DFT results

GGA-PBEsol predicts that V3B4 (Immm) (-0.8% (001) biaxial strain) has a mean atomic volume of 8.3 Å^3/atom. As measured, unstrained V3B4 (Immm) has a volume of 8.62 Å³/atom (295 K, diffraction).